First-principles data

When rhombohedral Zr3TiZn8 (R3m) (+0.75% uniaxial strain along [0001]) is calculated with r2SCAN meta-GGA, the atomic volume is 16.1 Å3/atom.
When hexagonal Zn4InGaO7 (P63/mmc) (+2.4% biaxial strain in the (0001) plane) is calculated with DFT (PBE), the atomic volume is 12.6 Å3/atom.
When tetragonal Ge9Si (I-4m2) (-1.2% biaxial strain in the (001) plane) is calculated with GFN1-xTB (tight binding), the atomic volume is 23.8 Å3/atom.
When rhombohedral Ge2BiSbTe5 (R3m) (-1.6% biaxial strain in the (0001) plane) is calculated with rev-vdW-DF2, the atomic volume is 30.6 Å3/atom.
When orthorhombic CdZn2O3 (Imm2) is calculated with DFT (PBE), the atomic volume is 13.8 Å3/atom.
We ran GFN1-xTB (tight binding) on monoclinic IrNi3Si4 (Pm) (remark: doubtful: it relaxed to a cell whose proportions differ from the given one's by over 8%) and found that its atomic volume is 14.2 Å3/atom.
When L12 Fe3Pd (no spin) is calculated with DFT (PBEsol), the atomic volume is 11.2 Å3/atom. As measured, Fe3Pd (Pm-3m) has a volume of 13.91 Å³/atom (diffraction).
We ran PET-OMat-S (machine-learned potential) on RuGe (Pm-3m) (+1.2% uniaxial strain along [001]) and found that its atomic volume is 14.1 Å3/atom.
We ran DFT (PBEsol) on ScGaAl2O6 (R3) and found that its atomic volume is 9.6 Å3/atom.
We ran SevenNet-0 (machine-learned potential) on trigonal HfNbN2 (P-3m1) and found that its atomic volume is 11.3 Å3/atom.
We ran r2SCAN meta-GGA on MgSnS3 (P1) and found that its atomic volume is 22.1 Å3/atom.
We ran MACE-MPA-0 (machine-learned potential) on calcite (CaCO3) (at 4 GPa) and found that its atomic volume is 12.0 Å3/atom. Experiment gives CaCO3 (R-3c) at ambient pressure a volume of 12.26 Å³/atom (diffraction).
We ran EAM (force field) on Pd2Au (P63/mmc) (at 6 GPa) and found that its atomic volume is 15.3 Å3/atom.
When β-quartz GeO2 is calculated with CHGNet 0.3.0 (machine-learned potential), the atomic volume is 16.8 Å3/atom. As measured, GeO2 (P42/mnm) has a volume of 9.22 Å³/atom (diffraction).
When trigonal MgZnO2 (P3m1) (+1% biaxial strain in the (11-20) plane) is calculated with DFT (PBEsol), the atomic volume is 12.0 Å3/atom.
When rhombohedral InGa3O6 (R3) (+2% biaxial strain in the (0001) plane) is calculated with DFT-LDA, the atomic volume is 10.4 Å3/atom.
We ran PET-OMat-S (machine-learned potential) on cubic Mn3InN (Pm-3m) and found that its atomic volume is 12.3 Å3/atom.
We ran MACE-MPA-0 (machine-learned potential) on monoclinic PtPd2NiSi4 (Pm) (+1.5% uniaxial strain along [010]) and found that its atomic volume is 14.3 Å3/atom.
When chalcopyrite ZnSnSb2 (-0.8% uniaxial strain along [001]) is calculated with BLYP+D3, the atomic volume is 33.0 Å3/atom.
When tetragonal Y2O2Se (I4/mmm) (at 1.5 GPa) is calculated with DFT (PBEsol), the atomic volume is 16.9 Å3/atom.
When Mn2AlSn2 (Cmce) is calculated with DFT (PBE), the atomic volume is 17.2 Å3/atom.
We ran r2SCAN meta-GGA on fluorite-type CoSi2 and found that its atomic volume is 12.5 Å3/atom. In experiments on CoSi2 (Fm-3m), the volume is 12.87 Å³/atom (diffraction).
We ran DFT (PBE) on Ba3MnAg10 (Immm) and found that its atomic volume is 25.0 Å3/atom.
We ran r2SCAN meta-GGA on orthorhombic Na2CrO4 (remark: doubtful) and found that its atomic volume is 13.5 Å3/atom. Measurements on it find a volume of 13.84 Å³/atom (diffraction).